DFT results

compound & symmetry & system & method & remark & result & experiment \\
\hline
BaNiP & Cmce & - & r²SCAN & - & average volume per atom 22.5 Å³ per atom & - \\
ZrBeSi & P6$_3$/mmc & - & r2SCAN+rVV10 & - & computed electronic band gap 0.00 eV & - \\
Pd/Pt(111) under −2% strain at 180 °C & - & - & our DFT code (PBE) & - & mean d-band energy -1.95 eV; minimum energy change for swapping with a second-layer atom -0.08 eV; ν(M–CO) of atop CO 458 cm^-1; C-O stretch freq. (CO, top site) 2062 cm^-1 & - \\
cubic (3C) SiC with boron doping of 10^17.5 cm⁻³, grown at 2200 °C, an anion share of 0.9 and a hydrogen pressure of 10^−1 bar & - & - & VASP (PBEsol) & hydrogen from H2 or its compound with the anion, whichever gives it the lower chemical potential & log10 p (cm^-3) 17.32; log10(compensating charge concentration [cm^-3]) 16; solute supersaturation Δμ -1.27 eV & - \\
Ni$_3$Sb$_2$Se$_2$ & R$\bar{3}$m & - & r²SCAN & - & crystallographic density D$_x$ 7.26 g/cm3; ΔE vs. competing phases 37 meV per atom; E$_{coh}$ 3.71 eV atom⁻¹; D(E$_F$) 0.29 per eV per atom & - \\
spinel Y$_2$CdSe$_4$ & - & - & r2SCAN+rVV10 & - & average volume per atom 28.5 Å³ per atom & - \\
Si:B (1 B added, 3 Si removed, charge −2, geometry 908150) & - & - & our DFT code (PBEsol) & - & relative energy (starting structure = 0) -1.24 eV & - \\
Zr$_3$Al$_5$Sb$_2$ & Cmmm & - & r²SCAN & - & magnetic moment per atom 0.00 μB per atom & - \\
Ge$_7$Sn grown cation-first on GaAs that is strained by +0.7% & - & - & PBEsol & - & magnitude of the barrier-layer strain ε$_b$ 1.44 % & - \\
SrGaO(BO3) & Pccn & - & r²SCAN & - & hydrogenic donor binding energy 207.00 meV; a$_B$* of a hydrogen-like donor 5.3 Å; static permittivity ε$_s$ in the screened Coulomb potential of a point charge 7.3 & - \\
Cs$_3$B$_2$I$_9$ & P$\bar{3}$m1 & - & r2SCAN+rVV10 & - & formation energy -0.63 eV atom⁻¹ & - \\
Ac$_2$O$_2$Te & I4/mmm & - & HSE06 & - & computed electronic band gap 2.96 eV & - \\
Os/Re/Rh(111), 190 °C, 10000 Pa & - & - & our DFT code (PBE) & counted from water less hydrogen & energy of O* -0.06 eV & - \\
Zr$_3$Tl$_2$N$_2$ & R$\bar{3}$m & - & r²SCAN & - & average volume per atom 17.4 Å³ per atom & - \\
CaHg2F6 & I4/mmm & - & r2SCAN+rVV10, averaged at 300 K & - & average hole effective mass 8.75 mₑ & - \\
NaNi$_2$Si$_2$ & I4/mmm & (001) face, alternate slab termination, spin-restricted & r²SCAN & - & surface formation energy 0.97 J/m2 & - \\
ZnGe$_3$AsF & Imma & - & HSE06 & - & computed E$_g$ (direct) 0.38 eV; crystallographic density D$_x$ 5.03 g/cm3 & - \\
rock-salt EuS & - & - & r²SCAN & - & magnetic moment per atom 3.50 μB per atom & saturation moment per atom = 3.45 μB \\
SrMo$_2$N$_3$ & Cmmm & (041) face & r2SCAN+rVV10 & - & surface formation energy 0.87 J/m2 & - \\
Li4TaN3 & Ibca & interstitial H & the study of a defect (r2SCAN, against HSE06's band edges) & - & defect formation energy of interstitial hydrogen in the +1 charge state for E$_F$ at the top of the valence band -0.77 eV; formation energy of the defect with the Fermi level at mid-gap, under growth conditions that favour it 1.13 eV & - \\
RbNbB$_2$O$_6$ & P$\bar{1}$ & - & r²SCAN & - & average volume per atom 14.0 Å³ per atom & RbNbB2O6 (Pc): volume = 13.71 Å³/atom (diffraction) \\
TlCuThSe3 & Cmcm & - & PET-MAD corrected by r2SCAN+rVV10, by classical dynamics & an upper limit & log Cu tracer diffusivity (or upper bound) in the defect-free crystal at 600 K -8.26 log₁₀ of cm²/s; log₁₀ of the MD-simulated 600 K Cu ionic conductivity σ (defect-free lattice, DFT-corrected machine-learning potential, may be an upper limit) -4.00 S/cm & - \\
rutile TiO2 & P42/mnm & - & HSE06 & - & computed electronic band gap 3.44 eV & band gap = 3.05 eV (rutile, 298 K) \\
TlBiCl6 & C2/m & (010) surface & vdW-DF3-opt2 & - & surface formation energy 0.12 J/m2 & - \\
Ca(HF)(AsF6)2 & P21/c & - & r²SCAN & - & average volume per atom 13.6 Å³ per atom & volume = 13.47 Å³/atom (diffraction) \\
KNi$_2$Si$_2$ & I4/mmm & - & PBE & - & magnetic moment per atom 0.00 μB per atom & - \\
CaAu$_{12}$Pb$_3$Bi$_2$ & P3m1 & - & r²SCAN & - & average volume per atom 21.5 Å³ per atom & - \\
WSe$_2$ containing 10^20.65 Ta atoms/cm³, grown at 1000 °C and anion richness 0.6 (0 = anion-poor, 1 = anion-rich) & - & - & HSE06 defect energies with mass action & in holes, at the solubility limit & log10 of the doping limit in cm⁻³ 20.92 & - \\
GdSbO$_2$Br$_2$ & P4mm & - & r2SCAN+rVV10 & - & formation energy -2.17 eV atom⁻¹ & - \\
LiPt & P$\bar{6}$m2 & (10$\bar{1}$0) face & PBE & - & surface formation energy 1.29 J/m2 & - \\
Ag$_2$Cd$_3$ & P$\bar{3}$m1 & - & r2SCAN+rVV10 & - & crystallographic density D$_x$ 9.57 g/cm3; E$_{coh}$ 2.06 eV atom⁻¹; D(E$_F$) 0.30 per eV per atom & - \\
Ni4As3Te2 & R3m & - & r²SCAN & - & magnetic moment per atom 0.00 μB per atom & - \\